Crystal; Symmetry; Case; Method; Remark; Result; experiment
Ge2TeSe; Pmc21; +2.4% biaxial strain in the (001) plane, other dimensions held; DFT-LDA; -; calculated smallest direct gap 0.579 eV; -
monoclinic NiAlF5; C2/m; -; GGA-PBEsol; -; "lattice constant a 7.049 Å; lattice constant b 7.381 Å; lattice constant c 3.500 Å; density 3.796 g/cm³; mean distance to the nearest neighbour 1.810 Å; β of the conventional cell 119.8 °"; -
orthorhombic Al5PAs3Sb; Imm2; -; PET-OMat-S (machine-learned potential); -; volume 24.2 Å³/atom; -
orthorhombic CsCNS; Pnma; under +1.2% shear between [010] and [001]; GGA-PBEsol; -; mean electron mass 0.88 m_e; -
rhombohedral AgCu5Al2; R-3m; -; EAM (force field); without LO-TO splitting; top optical phonon 261 cm-1; -
cubic MgZnAl4Te8; F-43m; -; HSE06@PBE; -; calculated band gap 1.17 eV; -
hexagonal Ho2CoGa3; P6_3/mmc; -; GGA-PBE; -; "lattice constant a 5.471 Å; lattice constant c 8.397 Å"; -
tetragonal Mg4Sb2Se; P4/mmm; -; GGA-PBEsol; -; energy of formation -0.34 eV/atom; -
rutile manganese(II) fluoride; P4_2/mnm; -; PBE+U; -; largest spin moment on one atom 4.682 μB; ordered moment 5 μB (rutile, for Mn)
monoclinic ordered GaP0.5As0.5; Pm; +2.4% isotropic strain within the (010) plane; GFN1-xTB (tight binding); -; volume 24.0 Å³/atom; -
rhombohedral GeSi11; R3; -; PET-OMat-S (machine-learned potential); -; elastic constant C44 52.66 GPa; -
tetragonal MnS (manganese(II) sulfide); P4/nmm; at p = 2 GPa; r²SCAN; -; net moment 0.72 μB/atom; -
monoclinic Nb2Mo2CN3; P2/m; -; r²SCAN; -; density of states within about 0.2 eV of the Fermi level 0.256 states/eV per atom; -
hexagonal NaNbS2; P6_3/mmc; -; GGA-PBE; -; volume 18.1 Å³/atom; volume 17.81 Å³/atom (diffraction)
monoclinic Hf2TaTiO8; Pm; -; GGA-PBEsol; -; volume 10.8 Å³/atom; -
trigonal Ga2AlAs3; P3m1; -; WC; -; calculated smallest direct gap 0.662 eV; -
rhombohedral InAlPAs; R3m; -1.5% biaxial strain parallel to (0001), zero out-of-plane strain; GFN1-xTB (tight binding); -; "energy relative to the unstrained cell 5.044 meV/atom; mean in-plane stress, positive in tension -2.352 GPa"; -
trigonal HgZn5S5Te; P3m1; -; Stillinger-Weber (force field); -; "shear modulus (Hill average) 13.41 GPa; Young's modulus (Hill average) 38.24 GPa; elastic constant C11 107.7 GPa; elastic constant C12 61.38 GPa; elastic constant C13 88.45 GPa; elastic constant C33 101.4 GPa"; -
trigonal WTiMo2Te8; P3m1; -; rev-vdW-DF2; -; volume 25.8 Å³/atom; -
rhombohedral Zn2Cd2SeTe3; R3m; -; PET-MAD-S 1.6 (machine-learned potential); -; lowest optical phonon at the zone centre (negative if imaginary) 25.66 cm⁻¹; -
rhombohedral GaAlO3; R3m; -; GGA-PBEsol; -; hole mass (harmonic mean over directions) 0.763 m_e; -
IrCo2Ag; P3m1; -; PET-OMat-S (machine-learned potential); without LO-TO splitting; top optical phonon 282 cm-1; -
orthorhombic HfZr2SiO8; Amm2; -; MACE-MPA-0 (machine-learned potential); -; lowest optical phonon at the zone centre (negative if imaginary) -60.81 cm⁻¹; -
β-brass (CuZn); Pm-3m; -; DFT-LDA; -; volume 11.9 Å³/atom; volume 12.77 Å³/atom (diffraction)
rhombohedral Cs2PbCl3I3; R3m; -; GGA-PBE; -; energy of formation -1.35 eV/atom; -
trigonal GaAl2N3; P3m1; +1% isotropic strain within the (0001) plane; optB88-vdW; -; mean electron mass 0.28 m_e; -
CdZn3O4; Cm; -; PW91; -; volume 13.4 Å³/atom; -
rhombohedral InGaAl2O6; R3; -1.2% isotropic strain within the (0001) plane; PBE+D3(BJ); -; calculated smallest direct gap 3.243 eV; -
trigonal Mg4SnSiO8; P3m1; -; MACE-MPA-0 (machine-learned potential); -; "shear modulus (Hill average) 23.09 GPa; Young's modulus (Hill average) 64.15 GPa; elastic constant C11 122.5 GPa; elastic constant C12 81.14 GPa; elastic constant C13 54.21 GPa; elastic constant C33 272.2 GPa"; -
tetragonal Mn2Fe2CoNi3; P4mm; +1.5% isotropic strain within the (001) plane; GGA-PBEsol; -; strain normal to the (001) plane -1.290 %; -
cubic C (carbon); Fd-3m; +1% isotropic strain within the (001) plane; r²SCAN; -; "energy relative to the unstrained cell 3.967 meV/atom; mean in-plane stress, positive in tension 11.59 GPa"; -
tetragonal Cd3SSe2; I-4m2; -; MACE-MPA-0 (machine-learned potential); -; energy of formation -0.64 eV/atom; -